Benchmark for Ba2LuIrO6 (Fm-3m)

Lattice constant a
- calculated, DFT-r2SCAN: 8.285 Å
- expt.: 8.284 Å (4 K, neutron powder diffraction)